Computed values

PtNiSi2 in P4mm, uniaxial strain ∥ [100]: +2%
functional: rev-vdW-DF2
cell volume per atom: 13.4 Å^3/atom

ScAlO3 (scandium aluminate) in R3c
functional: GGA-PBEsol
cell volume per atom: 9.7 Å^3/atom
measured: ScAlO3 (Pnma): volume = 9.30 Å³/atom (293 K, diffraction)

γ-copper(I) bromide in F-43m, +2% (111) biaxial strain
functional: r²SCAN
cell volume per atom: 23.1 Å^3/atom
measured: unstrained CuBr (F-43m): volume = 23.09 Å³/atom (diffraction)

ordered Si0.25Ge1.75Mo in Pm
functional: r²SCAN
cell volume per atom: 15.5 Å^3/atom

MoO3 (molybdenum trioxide) in Cmcm, uniaxial strain ∥ [001]: -1.2%
functional: rev-vdW-DF2
cell volume per atom: 12.7 Å^3/atom
measured: unstrained MoO3 (Pnma): volume = 12.69 Å³/atom (diffraction)

InGaAlAs3 in P3m1
functional: r²SCAN
cell volume per atom: 24.6 Å^3/atom

LaRu2P2 in I4/mmm, +1.2% biaxial strain in the (110) plane
functional: GGA-PBE
cell volume per atom: 18.2 Å^3/atom

tetragonal barium titanate
functional: GGA-PBE
cell volume per atom: 13.5 Å^3/atom
measured: volume = 12.86 Å³/atom (diffraction)

NbAsO5 in P4/nmm, +2% uniaxial strain along [110]
functional: GGA-PBE
cell volume per atom: 13.6 Å^3/atom

HfWTi2Si4 in Pm, +1.5% (001) biaxial strain
functional: GGA-PBEsol
cell volume per atom: 15.1 Å^3/atom

Pb2TiNbO6 in Pmm2
functional: GGA-PBEsol
cell volume per atom: 12.7 Å^3/atom

Cs4As3Cl3 in Cm
functional: DFT-LDA
cell volume per atom: 35.8 Å^3/atom

ordered In0.75Ga0.25P in R3m, uniaxial strain ∥ [0001]: +1.5%
functional: GFN1-xTB (tight binding)
cell volume per atom: 25.5 Å^3/atom

Mn2PI in P3m1
functional: PET-OMat-S (machine-learned potential)
remark: not the ground state; doubtful: it relaxed to a cell whose proportions differ from the given one's by over 8%
cell volume per atom: 26.4 Å^3/atom

Au2Si in P63/mmc
functional: GGA-PBEsol
cell volume per atom: 16.9 Å^3/atom

Heusler TiAlRu2 in Fm-3m
functional: GGA-PBEsol
cell volume per atom: 13.7 Å^3/atom

Si2GeO6 in C222, at 5 GPa
functional: PET-OMat-S (machine-learned potential)
cell volume per atom: 14.3 Å^3/atom

SiO2 (silica) in Fd-3m
functional: GGA-PBEsol
cell volume per atom: 17.1 Å^3/atom
measured: volume = 15.04 Å³/atom (diffraction)

CuGaOSe in R3m, at 6 GPa
functional: WC
cell volume per atom: 15.4 Å^3/atom

CSi2 in P3m1
functional: GFN1-xTB (tight binding)
cell volume per atom: 14.3 Å^3/atom

In5GaAs6 in P-4m2
functional: r²SCAN
cell volume per atom: 27.5 Å^3/atom

AgAl in Pm, +1.5% (001) biaxial strain
functional: PET-OMAD-S (machine-learned potential)
cell volume per atom: 16.3 Å^3/atom
measured: unstrained AgAl (R-3m): volume = 17.18 Å³/atom (diffraction)

ordered Ge0.75Si0.25 in P3m1, uniaxial strain ∥ [11-20]: +3.6%
functional: GFN1-xTB (tight binding)
cell volume per atom: 24.0 Å^3/atom

Li2MnO2F in Cc
functional: CHGNet 0.3.0 (machine-learned potential)
cell volume per atom: 9.3 Å^3/atom